With GGA-PBEsol, we obtain for cinnabar-type CdTe (space group P3₁21) an atomic volume of 30.3 A^3/atom. Experimentally, CdTe (F-43m) has a volume of 34.01 Å³/atom (diffraction). With r²SCAN, we obtain for ScZrGe₂As₂ (space group P4mm) an atomic volume of 19.1 A^3/atom. With r²SCAN, we obtain for Rb2PdH6 (space group Fm-3m) (-0.8% uniaxial strain along [110]) a density of 3.048 g cm⁻³, an average nearest-neighbor distance of 1.941 angstrom, a minimum first-shell coordination distance d_min of Pd of 1.629 angstrom, a maximum first-shell Pd–neighbour separation r_max of 1.629 angstrom and a ⟨ε⊥⟩ of 0.228 %. With HSE, we obtain for Zn₃Cd₂S₂Te₃ (space group Cm) a formation energy per atom of -0.68 eV atom⁻¹. Calculations on Sb₂S₅ (space group C2/c) with r²SCAN (remark: doubtful) yield a directional harmonic mean hole mass ⟨1/mh*⟩⁻¹ of 0.805 m_0. Calculations on Ta₃TiV₂N₆ (space group P-6) with GGA-PBEsol yield a theoretical energy gap of 0.00 eV. With r²SCAN, we obtain for Rb₂K₂SeS (space group Pmn2₁) (ε_biax = +1% in the (010) plane) a lowest Γ-point phonon frequency excluding acoustic modes (imaginary reported as negative) of 45.00 cm^-1, an average high-frequency dielectric constant of 3.328 and a long-wavelength index of refraction (isotropic average) of 1.824. With LDA, we obtain for Ga3AlN4 (space group Pm) (remark: doubtful: it includes the strain energy of another functional's geometry) a formation energy per atom of -1.06 eV atom⁻¹. With GGA-PBEsol, we obtain for ordered Zn₀.₇₅Hg₀.₂₅S (space group Amm2) a formation energy per atom of -0.61 eV atom⁻¹. With HSE, we obtain for Tl3InP2Sb2 (space group C2) a lowest Γ-point phonon frequency excluding acoustic modes (imaginary reported as negative) of 32.99 cm^-1. With PBEsol+SOC, we obtain for K₂H₂S (space group C2/c) a Debye temperature from elastic constants of 268.9 K. Calculations on SrCO₃ (space group R3m) with HSE yield a lowest Γ-point phonon frequency excluding acoustic modes (imaginary reported as negative) of 86.42 cm^-1. Calculations on MgBeGe2As4 (space group I-4) with SevenNet-l3i5 (machine-learned potential) yield a lowest Γ-point phonon frequency excluding acoustic modes (imaginary reported as negative) of 57.80 cm^-1. With r²SCAN, we obtain for FeNbF₆ (space group Fm-3m) (ε_biax = -0.5% in the (001) plane) (remark: doubtful: the cells may be in different spin or electronic states, so their differences needn't come from the stated change) a N(E) within ~0.2 eV of EF of 0.555 states/eV per atom, a maximum site-projected spin moment of 3.687 μ_B, a strain energy per atom of -2.405 meV per atom and an average of the two in-plane principal stresses (tension taken as positive) of -1.699 GPa. Calculations on VNbWC₃ (space group I4mm) with GGA-PBEsol (remark: without LO-TO splitting) yield a top zone-centre optical mode of 749 cm^-1. With optB86b-vdW, we obtain for Ag₂MgHgF₆ (space group R-3) (remark: doubtful) a directional harmonic mean hole mass ⟨1/mh*⟩⁻¹ of 8.454 m_0. Calculations on SrCu₂O₃ (space group Cmmm) with PBEsol+DMFT yield a maximum PM-phase persistent d-shell moment of 0.789 μ_B and a largest instantaneous d-shell magnetic moment of 0.918 μ_B. Calculations on Cd4TeSe3 (space group P-43m) with SCAN (remark: doubtful: it includes the strain energy of another functional's geometry) yield a formation energy referenced to the F-43m phases of CdTe and CdSe of 11.24 meV per atom. With SevenNet-l3i5 (machine-learned potential), we obtain for MgCaZn3Te5 (space group Imm2) (remark: without LO-TO splitting) a top zone-centre optical mode of 247 cm^-1. Calculations on 1T-SiTe₂ (+2% strain along the [11-20] axis, no transverse cell relaxation) with BEEF-vdW yield an average vF of 4.793 10⁵ m/s, a strain energy per atom of 2.411 meV per atom and a uniaxial stress (tension positive) of 1.298 GPa. With GGA-PBEsol, we obtain for K₂H₆GeO₆ (space group R-3) (cell parameters taken from K₂H₆PbO₆) (remark: doubtful: it relaxed to a cell whose proportions differ from the given one's by over 8%; without LO-TO splitting) a top zone-centre optical mode of 3427 cm^-1. With PET-OMat-S (machine-learned potential), we obtain for Zn₅CdO₆ (space group R32) (remark: doubtful: the cell and its end members may not have kept one structure) a formation energy referenced to the P63/mmc phases of CdO and ZnO of 24.41 meV per atom. With OFR2, we obtain for ZrScAg₈ (space group P4/m) a theoretical energy gap of 0.00 eV. Calculations on ordered ZnSe₀.₅Te₀.₅ (space group P3m1) with GGA-PBEsol yield a Debye temperature from elastic constants of 242.0 K. Calculations on TaPtGa (space group P6₃/mmc) with PET-OMat-S (machine-learned potential) yield a c44 of 47.00 GPa, a νH of 0.353, a longitudinal acoustic velocity (polycrystalline average) of 4.236 km s⁻¹, a polycrystalline shear wave velocity of 2.019 km s⁻¹ and a Debye temperature from elastic constants of 268.3 K. With r²SCAN, we obtain for CoAuSn₄ (space group P4/mmm) a bulk resistivity at room temperature of 18.6 micro-ohm cm. With TM, we obtain for TaVPt₆ (space group Cmmm) a theoretical energy gap of 0.00 eV. Calculations on Na₂TlInBr₄ (space group P2/m) (+3% strain along the [100] axis, no transverse cell relaxation) with N12 yield a theoretical energy gap of 2.64 eV. Calculations on Ge4Te4SSe3 (space group Cm) with TM (remark: doubtful: it includes the strain energy of another functional's geometry) yield a formation energy per atom of -0.01 eV atom⁻¹. Calculations on CsInTe (space group P3m1) with GGA-PBEsol (remark: doubtful) yield an average high-frequency dielectric constant of 7.643 and a long-wavelength index of refraction (isotropic average) of 2.765. With HSE, we obtain for BaPtCu₄ (space group P-6m2) a lowest Γ-point phonon frequency excluding acoustic modes (imaginary reported as negative) of 63.34 cm^-1. Calculations on RbAuICl (space group Cm) (cell parameters taken from KAuICl) with HSE yield a theoretical smallest direct gap of 4.615 eV.